Simulation summary

[DFT (PBEsol)] Mg2CdZnO4 in No. 156: bulk modulus B = 118 GPa
[PET-MAD-S 1.6 (machine-learned potential)] YZn3Al4 in No. 123: C44 = 52.98 GPa, νH = 0.260, polycrystalline longitudinal elastic wave velocity vl = 5.808 km s⁻¹, vt (polycrystal) = 3.309 km s⁻¹, Debye temperature (elastic) = 419.1 K
[DFT (LDA)] PS in C2/c: mean atomic volume = 20.6 Å^3/atom [measured: volume 23.57 Å³/atom (diffraction)]
[r²SCAN+rVV10] ZrPt3S8 in P-3m1: me* = 0.63 m_e
[DFT (r2SCAN)] zinc silicon nitride in No. 160, +4.5% shear, axes [1-100] and [0001]: strain energy = 5.257 meV/atom, τ = 3.556 GPa
[HSEsol] VCo3Zn2 in P4/mmm: mean atomic volume = 11.1 Å^3/atom
[optPBE-vdW] RbHgP in No. 129: formation energy = -0.15 eV/atom
[PBEsol+D3(BJ)] Cs2GaF5 in No. 123: me* = 0.58 m_e
[SCAN] ordered Be2Ge0.5Sn0.5 in No. 166: density of states within about 0.2 eV of the Fermi energy = 0.143 states/eV per atom
[evGW0@r²SCAN] SrClI in No. 129: theoretical min. direct gap = 6.415 eV
[evGW@r²SCAN] TlAlPAs in No. 8: theoretical min. direct gap = 0.961 eV
[DFT (PBEsol)] La3LuS6 in P3m1: mean atomic volume = 24.5 Å^3/atom